Relaxed structures from a DFT study of Mo on In's site in InAs (F-43m)

They can include metastable forms and reference structures, such as a clean host or a free molecule. Learned potentials proposed many of the starting structures, and made any amorphous part.

A periodic cell (As64In63Mo, atomic moments summing to 2.4 μB), relaxed in r2SCAN+rVV10:
128
Lattice="-12.1647 0 12.1647 0 12.1647 12.1647 -12.1647 12.1647 0" pbc="T T T"
In -6.086 6.084 0.002
In -9.143 9.152 0.011
In -3.021 0.003 3.024
In -6.083 3.039 3.042
In -9.124 6.083 3.041
In -3.033 6.062 3.034
In -12.156 9.145 3.03
In -6.075 9.111 3.04
In -9.118 12.165 3.049
In -12.154 15.182 3.033
As -4.561 4.557 4.561
As -7.602 7.598 4.564
As -10.637 10.645 4.573
As -13.682 13.682 4.567
In -6.082 0 6.082
In -9.122 3.04 6.081
In -3.043 3.041 6.085
In -12.163 6.085 6.077
In -6.082 6.077 6.083
In -0.002 6.085 6.088
In -15.206 9.126 6.081
In -9.125 9.11 6.092
In -3.04 9.11 6.074
In -12.163 12.164 6.091
In -6.083 12.157 6.083
In -9.122 15.214 6.092
As -7.604 4.557 7.605
As -10.647 7.592 7.614
As -4.563 7.599 7.602
As -13.686 10.642 7.606
As -7.606 10.641 7.607
As -16.727 13.682 7.604
As -10.643 13.689 7.607
As -13.686 16.726 7.604
In -9.142 0.005 9.141
In -6.082 3.04 9.123
In -15.205 6.084 9.123
In -9.132 6.062 9.133
In -3.042 6.083 9.124
In -18.248 9.127 9.124
In -12.166 9.122 9.127
In -6.09 9.11 9.126
In -0.009 9.151 9.142
In -15.206 12.165 9.125
In -9.126 12.164 9.128
In -3.048 12.164 9.116
In -12.165 15.209 9.127
In -6.087 15.213 9.126
As -13.684 7.599 10.646
As -7.613 7.592 10.647
As -16.724 10.642 10.644
As -10.646 10.642 10.647
As -4.57 10.645 10.637
As -19.766 13.682 10.647
As -13.686 13.686 10.645
As -7.605 13.687 10.645
As -16.727 16.726 10.644
As -10.644 16.731 10.645
As -13.685 19.771 10.645
As -10.654 4.538 10.654
Mo -12.176 0.024 12.17
In -12.164 6.076 12.165
In -6.078 6.085 12.163
In -15.203 9.123 12.164
In -9.125 9.122 12.167
In -3.028 9.146 12.156
In -18.241 12.165 12.166
In -12.165 12.166 12.165
In -6.088 12.162 12.164
In -21.296 15.186 12.174
In -15.204 15.209 12.164
In -9.126 15.207 12.165
In -3.028 15.181 12.156
In -12.165 18.251 12.165
As -22.865 13.591 13.621
As -13.597 22.883 13.6
As -13.673 4.539 13.677
As -16.715 7.593 13.683
As -10.645 7.599 13.684
As -19.758 10.646 13.693
As -13.682 10.642 13.684
As -7.605 10.641 13.687
As -16.724 13.689 13.686
As -10.644 13.684 13.686
As -4.563 13.681 13.682
As -19.769 16.725 13.685
As -13.686 16.73 13.686
As -7.603 16.725 13.685
As -16.718 19.784 13.68
As -10.646 19.77 13.685
In -9.122 6.083 15.205
In -12.163 9.122 15.203
In -6.08 9.126 15.206
In -15.203 12.165 15.202
In -9.124 12.164 15.205
In -18.24 15.215 15.205
In -12.165 15.208 15.203
In -15.201 18.262 15.2
As -13.681 7.593 16.717
As -16.723 10.641 16.723
As -10.642 10.641 16.724
As -19.764 13.694 16.729
As -13.686 13.688 16.724
As -7.603 13.681 16.726
As -22.807 16.723 16.723
As -16.723 16.743 16.721
As -10.644 16.725 16.726
As -19.769 19.771 16.725
As -13.681 19.784 16.718
As -16.715 22.812 16.715
In -9.122 9.126 18.248
In -12.166 12.163 18.239
In -15.206 15.215 18.238
In -18.246 18.256 18.247
As -13.691 10.645 19.758
As -16.729 13.694 19.763
As -10.647 13.682 19.763
As -19.77 16.743 19.773
As -13.686 16.726 19.767
As -22.814 19.788 19.779
As -16.725 19.772 19.769
As -19.778 22.812 19.779
In -12.172 15.189 21.291
In -21.293 18.262 21.295
As -16.72 16.722 22.811
As -19.779 19.788 22.817
As -13.62 13.597 22.857
As -22.902 22.903 22.903

A periodic cell (As27In26Mo, charge +2, net moment 1 μB), relaxed in HSE06 with forces of up to 0.12 eV/Å left:
54
Lattice="9.1235 0 -9.1235 0 9.1235 -9.1235 9.1235 9.1235 0" pbc="T T T"
As 10.533 10.561 -16.838
As 16.787 16.784 -16.782
As 13.677 13.664 -16.731
In 12.144 9.14 -15.229
As 10.643 7.609 -13.685
As 7.602 10.643 -13.68
As 13.682 10.642 -13.688
As 10.641 13.665 -13.693
As 16.73 13.667 -13.678
As 13.686 16.722 -13.684
In 6.084 6.083 -12.161
In 12.167 6.1 -12.168
In 9.119 9.139 -12.162
In 12.16 12.173 -12.158
In 15.22 9.142 -12.146
As 10.642 4.576 -10.642
As 7.598 7.596 -10.648
As 13.684 7.606 -10.643
As 4.569 10.644 -10.647
As 10.642 10.631 -10.64
As 7.605 13.674 -10.642
As 13.692 13.666 -10.637
As 10.589 16.783 -10.581
As 16.828 10.57 -10.54
In 6.096 3.037 -9.091
In 3.049 6.083 -9.099
In 9.123 6.107 -9.123
In 6.086 9.14 -9.129
In 12.163 9.139 -9.115
In 9.125 12.174 -9.121
Mo 9.116 18.183 -9.13
As 7.605 4.576 -7.603
As 4.565 7.607 -7.602
As 10.648 7.595 -7.598
As 7.606 10.631 -7.604
As 13.679 10.641 -7.597
As 10.644 13.673 -7.601
In 6.083 0.024 -6.079
In 9.099 3.037 -6.098
In 3.048 3.053 -6.074
In 0.021 6.083 -6.075
In 6.082 6.1 -6.075
In 12.164 6.086 -6.082
In 9.13 9.139 -6.081
In 6.087 12.173 -6.086
As 4.562 4.569 -4.561
As 7.605 7.607 -4.558
As 10.647 10.641 -4.564
In 3.044 0.024 -3.04
In 0.028 3.038 -3.027
In 6.079 3.057 -3.045
In 9.11 6.085 -3.044
In 3.024 3.036 -0.027
In 6.078 6.086 -0.016

A periodic cell (As27In26Mo, charge +1, net moment 2 μB), relaxed in HSE06:
54
Lattice="9.1235 0 -9.1235 0 9.1235 -9.1235 9.1235 9.1235 0" pbc="T T T"
As 10.528 10.547 -16.847
As 16.78 16.79 -16.783
As 13.676 13.674 -16.725
In 12.158 9.126 -15.212
As 10.648 7.613 -13.676
As 7.609 10.641 -13.671
As 13.685 10.669 -13.685
As 10.648 13.674 -13.693
As 16.724 13.677 -13.676
As 13.684 16.722 -13.686
In 6.087 6.087 -12.158
In 9.127 9.123 -12.15
In 15.213 9.125 -12.157
In 12.157 12.166 -12.152
As 10.642 4.58 -10.645
As 7.603 7.604 -10.644
As 13.675 7.612 -10.647
As 4.579 10.642 -10.639
As 10.642 10.644 -10.641
As 7.609 13.68 -10.638
As 13.693 13.677 -10.643
As 10.593 16.791 -10.583
As 16.835 10.557 -10.53
In 6.089 3.041 -9.086
In 3.054 6.086 -9.091
In 9.122 6.098 -9.123
In 6.096 9.124 -9.12
In 12.151 9.121 -9.124
In 9.124 12.158 -9.122
Mo 9.118 18.179 -9.128
As 7.603 4.579 -7.603
As 4.574 7.613 -7.596
As 10.642 7.602 -7.603
As 7.605 10.644 -7.604
As 13.667 10.639 -7.607
As 10.637 13.68 -7.607
In 6.076 0.04 -6.074
In 9.094 3.039 -6.091
In 3.04 3.054 -6.08
In 0.025 6.086 -6.069
In 6.076 6.085 -6.068
In 12.16 6.086 -6.088
In 9.121 9.121 -6.093
In 6.094 12.167 -6.091
As 4.561 4.556 -4.562
As 7.602 7.61 -4.567
As 10.638 10.639 -4.576
In 3.053 6.085 -3.05
In 3.05 0.041 -3.046
In 0.032 3.041 -3.032
In 6.086 3.055 -3.041
In 9.107 6.083 -3.049
In 3.032 3.04 -0.035
In 6.071 6.084 -0.024

A periodic cell (As27In26Mo, charge +3), relaxed in HSE06:
54
Lattice="9.1235 0 -9.1235 0 9.1235 -9.1235 9.1235 9.1235 0" pbc="T T T"
As 10.457 10.482 -16.926
As 16.817 16.83 -16.818
As 13.69 13.692 -16.709
As 10.639 7.611 -13.667
As 7.618 10.619 -13.663
As 13.688 10.693 -13.681
As 10.661 13.693 -13.679
As 16.717 13.69 -13.684
As 13.686 16.718 -13.683
In 6.093 6.097 -12.153
In 9.134 9.116 -12.131
In 12.146 12.165 -12.138
As 13.685 13.69 -10.652
As 10.629 4.589 -10.632
As 7.601 7.605 -10.645
As 13.667 7.609 -10.642
As 4.585 10.618 -10.629
As 10.642 10.643 -10.642
As 7.613 13.661 -10.634
As 16.892 10.508 -10.466
As 10.561 16.832 -10.542
In 3.06 6.069 -9.059
In 9.124 6.122 -9.123
In 6.117 9.117 -9.111
In 12.132 9.112 -9.135
In 9.121 12.134 -9.125
Mo 9.114 18.184 -9.131
In 6.043 3.084 -9.046
As 7.615 4.589 -7.617
As 4.58 7.612 -7.607
As 10.644 7.604 -7.602
As 7.605 10.643 -7.603
As 13.66 10.616 -7.62
As 10.629 13.658 -7.615
In 6.058 0.061 -6.057
In 3.046 3.05 -6.076
In 0.058 6.071 -6.064
In 6.069 6.079 -6.065
In 12.156 6.102 -6.091
In 9.111 9.112 -6.113
In 6.108 12.165 -6.099
In 9.048 3.097 -6.033
In 3.079 9.078 -6.044
As 4.559 4.549 -4.564
As 7.604 7.61 -4.577
As 10.625 10.617 -4.585
In 3.066 0.062 -3.066
In 0.072 3.082 -3.075
In 3.057 6.079 -3.056
In 9.069 6.077 -3.052
In 6.06 9.084 -3.062
In 6.077 3.055 -3.048
In 3.091 3.098 -0.079
In 6.068 6.073 -0.058

A periodic cell (As27In26Mo, charge -1), relaxed in HSE06:
54
Lattice="9.1235 0 -9.1235 0 9.1235 -9.1235 9.1235 9.1235 0" pbc="T T T"
In 12.125 12.121 -18.234
In 15.222 15.227 -18.233
As 10.539 10.53 -16.828
As 16.816 16.814 -16.841
As 13.673 13.671 -16.749
In 12.137 9.142 -15.234
In 9.136 12.123 -15.244
In 15.2 12.17 -15.214
In 12.166 15.192 -15.205
In 18.212 15.231 -15.244
In 15.229 18.216 -15.247
As 10.639 7.595 -13.7
As 7.591 10.636 -13.698
As 13.675 10.653 -13.695
As 10.623 13.672 -13.697
As 16.732 13.674 -13.691
As 13.677 16.739 -13.692
In 12.152 6.079 -12.169
In 9.115 9.117 -12.181
In 15.213 9.144 -12.154
In 12.155 12.17 -12.171
In 15.191 15.192 -12.177
In 18.216 12.124 -12.14
In 9.138 15.227 -12.149
In 12.123 18.216 -12.138
As 10.639 4.545 -10.655
As 7.595 7.589 -10.652
As 13.678 7.596 -10.657
As 4.55 10.635 -10.654
As 10.634 10.638 -10.652
As 7.59 13.685 -10.658
As 16.812 10.528 -10.558
As 13.678 13.674 -10.635
As 10.528 16.813 -10.553
In 15.229 12.122 -9.152
In 12.125 15.232 -9.155
In 9.117 6.063 -9.129
In 6.069 9.116 -9.131
In 12.163 9.118 -9.129
In 9.115 12.173 -9.132
Mo 9.112 18.219 -9.134
As 7.59 4.546 -7.607
As 4.548 7.595 -7.608
As 10.637 7.59 -7.608
As 7.596 10.637 -7.611
As 13.68 10.638 -7.608
As 10.638 13.686 -7.607
In 6.077 6.08 -6.093
In 9.118 9.118 -6.079
In 12.154 12.16 -6.091
As 4.553 4.557 -4.569
As 7.589 7.597 -4.565
As 10.638 10.639 -4.563
In 6.076 3.034 -3.047

A periodic cell (As27In26Mo, charge -3), relaxed in HSE06:
54
Lattice="9.1235 0 -9.1235 0 9.1235 -9.1235 9.1235 9.1235 0" pbc="T T T"
In 12.163 12.133 -18.185
In 15.278 15.261 -18.195
As 16.966 16.896 -16.985
As 10.623 10.557 -16.73
As 13.695 13.71 -16.731
In 18.178 15.261 -15.29
In 15.315 18.138 -15.316
In 9.175 12.138 -15.194
In 15.189 12.181 -15.19
In 12.204 15.214 -15.17
As 10.626 7.575 -13.698
As 7.586 10.63 -13.71
As 13.679 10.637 -13.692
As 10.65 13.709 -13.676
As 16.737 13.703 -13.687
As 13.691 16.809 -13.679
In 9.121 9.129 -12.182
In 15.205 9.135 -12.171
In 6.081 12.139 -12.157
In 18.184 12.111 -12.151
In 12.184 12.18 -12.179
In 15.172 15.206 -12.194
In 12.151 6.078 -12.148
In 9.177 15.256 -12.1
In 12.051 18.139 -12.059
As 4.528 10.629 -10.654
As 7.588 13.69 -10.66
As 10.641 4.519 -10.645
As 7.598 7.591 -10.646
As 13.699 7.586 -10.64
As 16.787 10.49 -10.596
As 10.648 10.644 -10.647
As 13.682 13.703 -10.624
As 10.378 16.895 -10.413
In 15.227 12.106 -9.192
In 12.074 15.266 -9.191
Mo 9.151 0.188 -9.098
In 9.125 6.055 -9.12
In 6.061 9.128 -9.123
In 12.187 9.129 -9.12
In 9.123 12.193 -9.123
As 7.6 4.518 -7.605
As 4.542 7.577 -7.617
As 10.65 7.591 -7.598
As 7.599 10.644 -7.599
As 13.717 10.634 -7.591
As 10.657 13.692 -7.589
In 6.095 6.079 -6.098
In 3.04 9.115 -6.075
In 9.128 9.129 -6.061
In 12.166 12.143 -6.086
As 4.561 4.553 -4.561
As 7.609 7.584 -4.553
As 10.659 10.636 -4.536

A periodic cell (As27In26Mo, charge -2, net moment 1 μB), relaxed in HSE06:
54
Lattice="9.1235 0 -9.1235 0 9.1235 -9.1235 9.1235 9.1235 0" pbc="T T T"
In 12.145 12.13 -18.206
In 15.256 15.246 -18.211
As 16.899 16.853 -16.913
As 10.589 10.551 -16.77
As 13.686 13.693 -16.739
In 18.196 15.245 -15.265
In 15.275 18.173 -15.285
In 12.15 9.134 -15.214
In 9.157 12.132 -15.217
In 15.192 12.174 -15.2
In 12.184 15.203 -15.189
As 10.633 7.586 -13.698
As 7.586 10.634 -13.705
As 13.678 10.642 -13.691
As 10.638 13.692 -13.686
As 16.733 13.689 -13.689
As 13.681 16.775 -13.686
In 12.151 6.081 -12.157
In 9.116 9.123 -12.183
In 15.21 9.138 -12.163
In 6.076 12.15 -12.165
In 12.171 12.174 -12.176
In 15.179 15.199 -12.185
In 18.2 12.118 -12.147
In 9.161 15.24 -12.121
In 12.082 18.174 -12.094
As 7.594 7.591 -10.65
As 4.537 10.634 -10.656
As 10.641 10.64 -10.651
As 7.589 13.687 -10.658
As 10.639 4.532 -10.65
As 13.691 7.589 -10.647
As 16.789 10.515 -10.587
As 13.677 13.69 -10.629
As 10.449 16.852 -10.477
In 15.225 12.115 -9.171
In 12.096 15.249 -9.171
Mo 9.131 0.095 -9.116
In 9.118 6.059 -9.126
In 6.061 9.123 -9.128
In 12.174 9.12 -9.126
In 9.117 12.18 -9.128
As 7.594 4.532 -7.606
As 4.543 7.588 -7.611
As 10.642 7.59 -7.604
As 7.595 10.64 -7.605
As 13.696 10.633 -7.599
As 10.645 13.685 -7.598
In 6.085 6.08 -6.096
In 9.12 9.121 -6.07
In 12.16 12.15 -6.088
As 4.555 4.557 -4.566
As 7.599 7.587 -4.557
As 10.647 10.635 -4.551

A periodic cell (As27In26Mo, net moment 1 μB), relaxed in HSE06:
54
Lattice="9.1235 0 -9.1235 0 9.1235 -9.1235 9.1235 9.1235 0" pbc="T T T"
As 10.534 10.539 -16.817
As 16.802 16.796 -16.805
As 13.673 13.675 -16.737
In 12.15 9.142 -15.219
In 12.167 15.205 -15.204
As 10.65 7.611 -13.68
As 7.604 10.645 -13.68
As 13.684 10.661 -13.685
As 10.639 13.681 -13.685
As 16.733 13.682 -13.684
As 13.685 16.737 -13.685
In 6.08 6.082 -12.164
In 12.17 6.087 -12.162
In 9.126 9.128 -12.161
In 15.219 9.141 -12.151
In 12.165 12.173 -12.155
As 10.646 4.567 -10.641
As 7.602 7.603 -10.645
As 13.685 7.61 -10.646
As 16.833 10.545 -10.558
As 4.561 10.647 -10.643
As 10.645 10.647 -10.64
As 7.601 13.687 -10.643
As 13.695 13.678 -10.629
As 10.571 16.8 -10.564
In 6.115 3.014 -9.124
In 12.132 3.012 -9.119
In 3.034 6.101 -9.121
In 9.124 6.087 -9.122
In 15.213 6.097 -9.12
In 6.082 9.127 -9.124
In 12.166 9.127 -9.12
In 9.124 12.171 -9.122
Mo 9.117 18.202 -9.126
As 7.601 4.566 -7.603
As 4.564 7.611 -7.597
As 10.645 7.602 -7.601
As 7.601 10.647 -7.605
As 13.686 10.646 -7.603
As 10.646 13.686 -7.602
In 6.102 0.003 -6.098
In 3.044 3.048 -6.08
In 9.114 3.029 -6.097
In 0.012 6.099 -6.087
In 6.081 6.087 -6.081
In 9.122 9.126 -6.083
In 6.083 12.173 -6.088
As 4.562 4.565 -4.561
As 7.597 7.609 -4.563
As 10.643 10.644 -4.567
In 3.024 0.004 -3.024
In 0.014 3.031 -3.026
In 6.082 3.047 -3.04
In 9.117 6.099 -3.031

A periodic cell (As27In26Mo, net moment 3 μB), relaxed in HSE06:
54
Lattice="9.1235 0 -9.1235 0 9.1235 -9.1235 9.1235 9.1235 0" pbc="T T T"
In 12.144 12.142 -18.236
As 16.801 16.791 -16.817
As 10.61 10.543 -16.749
As 13.675 13.677 -16.726
In 9.129 6.105 -15.205
In 12.182 9.135 -15.183
In 9.132 12.149 -15.212
In 15.202 12.168 -15.205
As 10.649 7.608 -13.678
As 7.604 10.645 -13.679
As 13.683 10.667 -13.686
As 10.645 13.68 -13.688
As 16.73 13.679 -13.684
As 13.684 16.727 -13.686
In 6.087 6.08 -12.162
In 12.169 6.088 -12.158
In 9.128 9.128 -12.16
In 15.184 9.13 -12.19
In 12.165 12.169 -12.165
As 10.642 4.557 -10.641
As 7.604 7.605 -10.644
As 13.686 7.611 -10.645
As 16.759 10.525 -10.618
As 4.56 10.642 -10.64
As 10.645 10.649 -10.641
As 7.604 13.694 -10.642
As 13.691 13.678 -10.638
As 10.554 16.789 -10.572
Mo 9.126 0.026 -9.123
In 6.109 3.018 -9.124
In 3.039 6.105 -9.118
In 9.125 6.086 -9.121
In 15.201 6.093 -9.124
In 6.085 9.126 -9.12
In 12.162 9.124 -9.125
In 9.123 12.17 -9.123
As 7.609 4.557 -7.6
As 4.564 7.612 -7.597
As 10.644 7.605 -7.601
As 7.603 10.649 -7.603
As 13.687 10.639 -7.606
As 10.642 13.693 -7.604
In 6.104 0.007 -6.096
In 3.048 3.051 -6.083
In 6.083 6.088 -6.083
In 12.16 6.077 -6.083
In 9.119 9.125 -6.085
As 4.563 4.567 -4.56
As 7.6 7.607 -4.566
As 10.644 10.643 -4.567
In 3.024 0.008 -3.023
In 6.081 3.051 -3.036
In 9.121 6.094 -3.046
In 9.124 12.146 -3.026

A periodic cell (As27In26Mo, charge +2, net moment 1 μB), relaxed in DD-RSH-CAM:
54
Lattice="9.1235 0 -9.1235 0 9.1235 -9.1235 9.1235 9.1235 0" pbc="T T T"
As 10.532 10.558 -16.839
As 16.785 16.786 -16.784
As 13.675 13.666 -16.729
In 12.145 9.138 -15.224
As 10.644 7.606 -13.68
As 7.605 10.643 -13.677
As 13.682 10.648 -13.687
As 10.644 13.668 -13.692
As 16.729 13.67 -13.678
As 13.686 16.726 -13.684
In 6.084 6.086 -12.163
In 9.12 9.136 -12.159
In 12.16 12.174 -12.155
In 15.221 9.14 -12.149
As 10.642 4.578 -10.645
As 7.599 7.594 -10.647
As 13.682 7.606 -10.643
As 4.571 10.644 -10.644
As 10.643 10.631 -10.641
As 7.608 13.673 -10.642
As 13.694 13.67 -10.638
As 10.592 16.787 -10.579
As 16.829 10.568 -10.537
In 6.097 3.039 -9.09
In 3.049 6.084 -9.097
In 9.123 6.104 -9.123
In 6.087 9.138 -9.129
In 12.161 9.136 -9.116
In 9.124 12.169 -9.122
Mo 9.117 18.185 -9.129
As 7.605 4.578 -7.599
As 4.568 7.609 -7.601
As 10.647 7.592 -7.599
As 7.604 10.631 -7.604
As 13.677 10.641 -7.601
As 10.64 13.673 -7.603
In 6.083 0.029 -6.08
In 3.042 3.05 -6.079
In 9.103 3.038 -6.096
In 0.019 6.086 -6.076
In 6.076 6.094 -6.073
In 12.166 6.089 -6.08
In 9.128 9.136 -6.085
In 6.089 12.174 -6.087
As 4.561 4.558 -4.562
As 7.604 7.604 -4.563
As 10.642 10.641 -4.568
In 3.044 0.029 -3.04
In 0.025 3.038 -3.027
In 6.082 3.055 -3.043
In 3.05 6.094 -3.046
In 9.112 6.089 -3.042
In 3.024 3.038 -0.028
In 6.078 6.085 -0.017

A periodic cell (As27In26Mo, charge +1, net moment 2 μB), relaxed in DD-RSH-CAM:
54
Lattice="9.1235 0 -9.1235 0 9.1235 -9.1235 9.1235 9.1235 0" pbc="T T T"
As 10.528 10.547 -16.847
As 16.78 16.79 -16.783
As 13.676 13.674 -16.725
In 12.158 9.126 -15.212
As 10.648 7.613 -13.676
As 7.609 10.641 -13.671
As 13.685 10.669 -13.685
As 10.648 13.674 -13.693
As 16.724 13.677 -13.676
As 13.684 16.722 -13.686
In 6.087 6.087 -12.158
In 9.127 9.123 -12.15
In 15.213 9.125 -12.157
In 12.157 12.166 -12.152
As 10.642 4.58 -10.645
As 7.603 7.604 -10.644
As 13.675 7.612 -10.647
As 4.579 10.642 -10.639
As 10.642 10.644 -10.641
As 7.609 13.68 -10.638
As 13.693 13.677 -10.643
As 10.593 16.791 -10.583
As 16.835 10.557 -10.53
In 6.089 3.041 -9.086
In 3.054 6.086 -9.091
In 9.122 6.098 -9.123
In 6.096 9.124 -9.12
In 12.151 9.121 -9.124
In 9.124 12.158 -9.122
Mo 9.118 18.179 -9.128
As 7.603 4.579 -7.603
As 4.574 7.613 -7.596
As 10.642 7.602 -7.603
As 7.605 10.644 -7.604
As 13.667 10.639 -7.607
As 10.637 13.68 -7.607
In 6.076 0.04 -6.074
In 9.094 3.039 -6.091
In 3.04 3.054 -6.08
In 0.025 6.086 -6.069
In 6.076 6.085 -6.068
In 12.16 6.086 -6.088
In 9.121 9.121 -6.093
In 6.094 12.167 -6.091
As 4.561 4.556 -4.562
As 7.602 7.61 -4.567
As 10.638 10.639 -4.576
In 3.053 6.085 -3.05
In 3.05 0.041 -3.046
In 0.032 3.041 -3.032
In 6.086 3.055 -3.041
In 9.107 6.083 -3.049
In 3.032 3.04 -0.035
In 6.071 6.084 -0.024

A periodic cell (As27In26Mo, charge +3), relaxed in DD-RSH-CAM:
54
Lattice="9.1235 0 -9.1235 0 9.1235 -9.1235 9.1235 9.1235 0" pbc="T T T"
As 10.453 10.478 -16.931
As 16.823 16.836 -16.824
As 13.69 13.691 -16.709
As 10.64 7.612 -13.67
As 7.62 10.619 -13.664
As 13.688 10.694 -13.681
As 10.661 13.693 -13.68
As 16.718 13.69 -13.683
As 13.686 16.719 -13.683
In 6.092 6.096 -12.153
In 9.134 9.115 -12.132
In 12.146 12.165 -12.138
As 13.685 13.69 -10.651
As 10.628 4.587 -10.631
As 7.601 7.605 -10.646
As 13.67 7.61 -10.643
As 4.584 10.618 -10.627
As 10.642 10.643 -10.642
As 7.614 13.661 -10.634
As 16.897 10.503 -10.46
As 10.556 16.838 -10.537
In 6.048 3.08 -9.051
In 3.057 6.072 -9.061
In 9.123 6.122 -9.123
In 6.116 9.116 -9.111
In 12.132 9.112 -9.136
In 9.121 12.134 -9.125
Mo 9.114 18.183 -9.131
As 7.616 4.587 -7.618
As 4.578 7.614 -7.606
As 10.644 7.604 -7.602
As 7.605 10.643 -7.603
As 13.661 10.615 -7.622
As 10.629 13.659 -7.616
In 6.061 0.058 -6.06
In 3.045 3.048 -6.077
In 0.055 6.074 -6.067
In 6.07 6.079 -6.066
In 12.156 6.101 -6.091
In 9.111 9.112 -6.113
In 6.109 12.165 -6.099
In 9.054 3.092 -6.039
In 3.073 9.086 -6.048
As 4.559 4.549 -4.564
As 7.603 7.611 -4.575
As 10.624 10.617 -4.584
In 3.063 0.059 -3.062
In 0.066 3.077 -3.07
In 3.056 6.079 -3.055
In 6.064 9.091 -3.058
In 6.077 3.054 -3.047
In 9.073 6.08 -3.049
In 3.086 3.093 -0.073
In 6.071 6.076 -0.055

A periodic cell (As27In26Mo, charge -1), relaxed in DD-RSH-CAM:
54
Lattice="9.1235 0 -9.1235 0 9.1235 -9.1235 9.1235 9.1235 0" pbc="T T T"
In 12.122 12.118 -18.23
In 15.223 15.23 -18.232
As 10.534 10.524 -16.833
As 13.673 13.671 -16.75
As 16.814 16.818 -16.84
In 12.135 9.146 -15.236
In 9.139 12.12 -15.247
In 15.2 12.17 -15.214
In 12.165 15.191 -15.206
In 18.21 15.233 -15.244
In 15.229 18.217 -15.247
As 10.64 7.595 -13.702
As 7.592 10.637 -13.699
As 13.675 10.653 -13.695
As 10.622 13.672 -13.697
As 16.734 13.674 -13.692
As 13.677 16.738 -13.692
In 12.152 6.08 -12.169
In 9.116 9.116 -12.182
In 15.215 9.148 -12.152
In 12.155 12.17 -12.17
In 15.191 15.191 -12.177
In 18.212 12.122 -12.137
In 9.14 15.229 -12.149
In 12.124 18.216 -12.139
As 10.639 4.544 -10.655
As 7.596 7.589 -10.652
As 13.68 7.597 -10.658
As 4.549 10.636 -10.653
As 10.633 10.637 -10.652
As 7.59 13.687 -10.658
As 16.816 10.522 -10.553
As 13.678 13.674 -10.633
As 10.53 16.817 -10.554
In 15.232 12.12 -9.155
In 12.124 15.234 -9.157
In 9.117 6.061 -9.129
In 6.068 9.116 -9.131
In 12.164 9.118 -9.129
In 9.115 12.174 -9.132
Mo 9.111 18.213 -9.134
As 7.59 4.544 -7.607
As 4.546 7.595 -7.607
As 10.636 7.59 -7.608
As 7.597 10.637 -7.611
As 13.681 10.639 -7.609
As 10.638 13.688 -7.607
In 6.077 6.08 -6.093
In 9.118 9.118 -6.078
In 12.154 12.16 -6.091
As 4.553 4.557 -4.569
As 7.587 7.597 -4.563
As 10.637 10.64 -4.562
In 6.076 3.034 -3.047

A periodic cell (As27In26Mo, charge -1, net moment 4 μB), relaxed in DD-RSH-CAM:
54
Lattice="9.1235 0 -9.1235 0 9.1235 -9.1235 9.1235 9.1235 0" pbc="T T T"
In 12.126 12.146 -18.215
As 10.568 10.589 -16.794
As 16.799 16.714 -16.805
As 13.67 13.679 -16.739
In 15.248 18.224 -15.261
In 12.122 9.167 -15.244
In 9.153 12.15 -15.239
In 15.184 12.162 -15.203
In 12.167 15.2 -15.205
As 10.638 7.597 -13.709
As 7.602 10.64 -13.71
As 13.674 10.623 -13.696
As 10.635 13.679 -13.699
As 16.715 13.682 -13.69
As 13.675 16.758 -13.693
In 12.158 6.092 -12.169
In 9.117 9.115 -12.183
In 12.168 12.162 -12.184
In 18.205 12.158 -12.151
In 9.129 15.199 -12.162
In 15.187 15.203 -12.18
In 15.227 9.166 -12.146
In 12.106 18.224 -12.124
As 10.642 4.551 -10.657
As 7.593 7.595 -10.653
As 13.697 7.6 -10.653
As 10.638 10.638 -10.655
As 7.583 13.668 -10.663
As 4.533 10.638 -10.643
As 16.772 10.605 -10.607
As 13.679 13.682 -10.649
As 10.556 16.717 -10.576
In 15.224 12.153 -9.166
In 9.116 6.065 -9.13
In 6.063 9.115 -9.128
In 12.167 9.115 -9.134
In 9.115 12.166 -9.131
In 6.089 15.202 -9.117
In 12.141 15.202 -9.14
As 7.589 4.551 -7.604
As 4.534 7.599 -7.608
As 10.637 7.594 -7.61
As 7.591 10.638 -7.608
As 13.697 10.637 -7.621
As 10.646 13.666 -7.599
In 6.075 6.092 -6.09
In 9.113 9.115 -6.079
In 12.165 12.142 -6.084
In 9.106 15.198 -6.098
As 4.553 4.557 -4.57
As 7.593 7.598 -4.552
As 10.626 10.64 -4.552
In 6.067 3.02 -3.053
Mo 9.102 9.085 -0.019

A periodic cell (As27In26Mo, charge -3), relaxed in DD-RSH-CAM:
54
Lattice="9.1235 0 -9.1235 0 9.1235 -9.1235 9.1235 9.1235 0" pbc="T T T"
In 12.161 12.131 -18.182
In 15.28 15.262 -18.193
As 16.969 16.897 -16.989
As 10.62 10.553 -16.732
As 13.695 13.712 -16.733
In 18.175 15.263 -15.292
In 15.318 18.134 -15.319
In 9.178 12.136 -15.195
In 15.19 12.182 -15.191
In 12.205 15.215 -15.17
As 10.625 7.573 -13.699
As 7.584 10.63 -13.713
As 13.678 10.637 -13.693
As 10.649 13.711 -13.676
As 16.738 13.705 -13.687
As 13.691 16.814 -13.679
In 9.12 9.129 -12.183
In 15.206 9.137 -12.171
In 6.08 12.138 -12.158
In 12.183 12.181 -12.178
In 15.172 15.207 -12.194
In 12.15 6.078 -12.148
In 18.18 12.109 -12.149
In 9.179 15.257 -12.098
In 12.048 18.134 -12.056
As 4.524 10.628 -10.656
As 7.587 13.692 -10.661
As 10.64 4.516 -10.646
As 7.598 7.591 -10.645
As 13.701 7.586 -10.639
As 16.791 10.484 -10.592
As 10.647 10.645 -10.646
As 13.682 13.705 -10.622
As 10.375 16.896 -10.41
In 15.23 12.104 -9.195
In 12.072 15.268 -9.194
Mo 9.153 0.19 -9.096
In 9.126 6.053 -9.12
In 6.06 9.129 -9.123
In 12.189 9.129 -9.119
In 9.123 12.196 -9.123
As 7.599 4.515 -7.606
As 4.541 7.576 -7.618
As 10.65 7.592 -7.598
As 7.6 10.644 -7.6
As 13.721 10.634 -7.59
As 10.659 13.695 -7.587
In 6.095 6.079 -6.099
In 3.039 9.115 -6.076
In 9.129 9.129 -6.059
In 12.167 12.143 -6.086
As 4.562 4.555 -4.561
As 7.609 7.583 -4.551
As 10.66 10.636 -4.532
